Simulation summary

compound & space group & case & observed & method & remark & result \\
\hline
TiMnO3-I & - & - & ordered moment = 4.529 μB (for Mn, 5 K, neutron powder diffraction) & HSE06 & not the ground state & largest spin moment on one atom 4.366 μB \\
RuSeF & P3m1, #156 & on the lattice of RuSF & - & r2SCAN+rVV10 & - & largest spin moment on one atom 0.862 μB \\
CuCl3 & C2/m & -2.4% uniaxial strain along [001] & - & PBEsol+D3(BJ) & - & largest spin moment on one atom 0.001 μB \\
Cs2MnF5 & P4/mmm & - & - & HISS & - & largest spin moment on one atom 3.472 μB \\
LiFeF4 & Cmmm, #65 & +1.6% uniaxial strain along [100], other dimensions held & - & LDA+U & - & largest spin moment on one atom 4.225 μB \\
Li3CeBi2 & P-3m1, #164 & +0.75% biaxial strain in the (10-10) plane & - & r2SCAN+SOC & - & largest spin moment on one atom 1.018 μB; largest orbital moment on one atom, in size 0.228 μB \\
MgSc3Co2 & P4/mmm, #123 & - & - & WC & - & largest spin moment on one atom 0.592 μB \\
MnO & P63mc & on the lattice of CdO & unstrained MnO (rhombohedrally distorted rocksalt, antiferromagnetic, Fm-3m): ordered moment = 4.55 μB (for Mn, 7.7 K, neutron powder diffraction) & SCAN+rVV10 & - & largest spin moment on one atom 4.549 μB \\
CuNiGe3O8 & Cm, #8 & -0.75% biaxial strain in the (100) plane & - & r²SCAN & - & largest spin moment on one atom 1.676 μB; energy relative to the unstrained cell 1.617 meV/atom; mean in-plane stress, positive in tension -3.380 GPa \\
PtNi3O6 & R3 & +3% biaxial strain in the (0001) plane, other dimensions held & - & MVS & - & largest spin moment on one atom 1.633 μB \\
Na2MoBr6 & R-3, #148 & - & - & HISS & - & largest spin moment on one atom 1.696 μB \\
Bi2CrInO6 & R3 & - & - & PBEsol+SOC & - & largest spin moment on one atom 2.737 μB; largest orbital moment on one atom, in size 0.047 μB \\
ZrMn2O6 & P-31m, #162 & at 7.5 GPa & - & r2SCAN0 & not the ground state & largest spin moment on one atom 2.908 μB \\
CdI2-type vanadium diiodide & - & -1.5% uniaxial strain along [1-100] & - & GAM & - & largest spin moment on one atom 2.800 μB \\
NaFeO3 & R-3c, #167 & on the lattice of NaRuO3 & - & HSE06 & doubtful: the cell isn't fully relaxed & largest spin moment on one atom 4.119 μB \\
CeHg & Pm-3m, #221 & - & - & LDA & - & largest spin moment on one atom 0.889 μB \\
manganese(II) sulfide & I-4m2, #119 & - & MnS (α, Fm-3m): ordered moment = 5 μB (for Mn, 4.2 K) & AM05 & - & largest spin moment on one atom 3.874 μB \\
paramontroseite vanadium dioxide & - & +1% biaxial strain in the (001) plane & - & HISS & - & largest spin moment on one atom 0.879 μB; energy relative to the unstrained cell 2.022 meV/atom; mean in-plane stress, positive in tension 3.219 GPa \\
FeGa & Pm-3m, #221 & - & - & HISS & doubtful: the run may have ended in a false, metastable or unconverged electronic or spin state & largest spin moment on one atom 2.645 μB \\
NaCrTiS4 & Cm, #8 & - & - & LAK & - & largest spin moment on one atom 2.952 μB \\
Na2AuCoO4 & Cm, #8 & +1.5% biaxial strain in the (100) plane & - & WC & - & largest spin moment on one atom 1.526 μB \\
AgMnInTe3 & P1, #1 & +3% biaxial strain in the (100) plane & - & HSE06 & - & largest spin moment on one atom 4.476 μB \\
BaSrIrNiO6 & F-43m, #216 & - & - & vdW-DF-C09 & - & largest spin moment on one atom 1.675 μB \\
VTl2F4 & I4/mmm, #139 & +2.4% biaxial strain in the (001) plane & - & r²SCAN & - & largest spin moment on one atom 2.382 μB; energy relative to the unstrained cell 5.864 meV/atom; mean in-plane stress, positive in tension 2.302 GPa \\
MnFeSi8 & Cmmm, #65 & - & - & GGA-PBEsol & doubtful & largest spin moment on one atom 0.283 μB \\
Pb3FeNb2O9 & P-3m1, #164 & - & - & LDA & - & largest spin moment on one atom 0.000 μB \\
SrMn2NAs & Cmcm, #63 & on the lattice of CaMn2NAs & - & optB88-vdW & - & largest spin moment on one atom 1.973 μB \\
iron orthoniobate & Pnc2, #30 & - & - & GGA-PBEsol & not the ground state & largest spin moment on one atom 3.847 μB \\
Cu2CoHfSe4 & I-42m, #121 & - & - & SCAN+rVV10 & - & largest spin moment on one atom 2.295 μB \\
CuNiO2 & C2/m, #12 & +1% biaxial strain in the (001) plane, other dimensions held & - & HSE06 & doubtful & largest spin moment on one atom 1.669 μB \\
Ba2LaRuO6 & R-3 & - & Ba2LaRuO6 (P-1): ordered moment = 1.96 μB (powder, for Ru, neutron diffraction) & GGA-PBEsol & not the ground state & largest spin moment on one atom 1.666 μB \\
BaCoSiO6 & P312, #149 & on the lattice of BaIrSiO6 & - & GGA-PBEsol & - & largest spin moment on one atom 1.531 μB \\